| Formula | Space group | Theory | Bulk elastic modulus [GPa] | measured |
|---|---|---|---|---|
| beta-Ga2O3 | C2/m, monoclinic | revTPSS | 165 | bulk modulus 202 GPa (β) |
| GdFe3(BO3)4 | R32, rhombohedral | LAK, Reuss's bound, as under hydrostatic pressure | 164 | - |
| palladium hydride PdH | Fm-3m, cubic | rVV10 | 166 | bulk modulus 187 GPa (polycrystal, X-ray diffraction in a diamond anvil cell) |
| alunite (KAl3(SO4)2(OH)6) | - | PBE+D3, Reuss's bound, as under hydrostatic pressure | 56 | - |
| zinc-blende AlP | F-43m | AM05 | 85 | bulk modulus 95 GPa |
| Ce-Al compound CeAl2 | Fd-3m, cubic | revPBE+D3 | 80 | bulk modulus 69 GPa |
| tongbaite (Cr3C2) | - | optB86b-vdW | 333 | bulk modulus 292 GPa (powder, synchrotron XRD in a diamond anvil cell to 44.5 GPa) |
| cubic VN | - | PBE0 | 269 | VN (Fm-3m): bulk modulus 268 GPa (single crystal, film, Voigt-Reuss-Hill average of measured single-crystal elastic constants) |
| Y-Al compound YAl2 | Fd-3m, cubic | r2SCAN meta-GGA | 86 | bulk modulus 80 GPa |
| B4C | Cm, monoclinic | BEEF-vdW | 237 | B4C (rhombohedral, R-3m): bulk modulus 254 GPa (298 K) |
| alpha-Sn | Fd-3m, cubic | DFT-LDA | 45 | bulk modulus 42.6 GPa (α (diamond cubic)) |
| h-LuMnO3 | P6_3cm, hexagonal | rev-vdW-DF2 | 167 | - |
| α-Fe2O3 | R-3c | r2SCAN meta-GGA | 211 | bulk modulus 206.6 GPa (hematite, 298 K, adiabatic) |
| Tl2SeO4 | Pnma | r2SCAN, Reuss's bound, as under hydrostatic pressure | 24 | - |
| diaspore (AlO(OH)) | - | PBE+D3 | 154 | bulk modulus 145.3 GPa (ultrasonics by Haussühl) |
| wolframite-type InTaO4 | - | BLYP | 158 | bulk modulus 179 GPa (wolframite) |
| bismuthinite (Bi2S3) | Pnma | r2SCAN+D3, under hydrostatic pressure | 33 | bulk modulus 36.6 GPa (pressure-volume equation of state) |
| B1 RbI | - | r2SCAN meta-GGA | 11 | bulk modulus 10.532 GPa (isothermal) |
| TbIG (Tb3Fe5O12) | - | BLYP | 138 | - |
| K | Im-3m, cubic | r2SCAN+rVV10 | 4 | bulk modulus 3.2 GPa (experimental value quoted from Kittel's table) |
| zinc-blende CdS | F-43m, cubic | B3LYP | 53 | CdS (hexagonal, P63mc): bulk modulus 59 GPa (polycrystal, 293 K) |
| titanium indium carbide Ti2InC | P6_3/mmc, hexagonal | vdW-DF-cx | 139 | bulk modulus 148 GPa (MAX phase) |
| dwornikite (NiSO4·H2O) | - | PBE0, Reuss's bound, as under hydrostatic pressure | 59 | bulk modulus 63.4 GPa (single crystal, single-crystal XRD in a diamond-anvil cell to 2.3 GPa) |
| zinc-blende CdSe | F-43m, cubic | rev-vdW-DF2 | 48 | CdSe (P63mc): bulk modulus 53 GPa |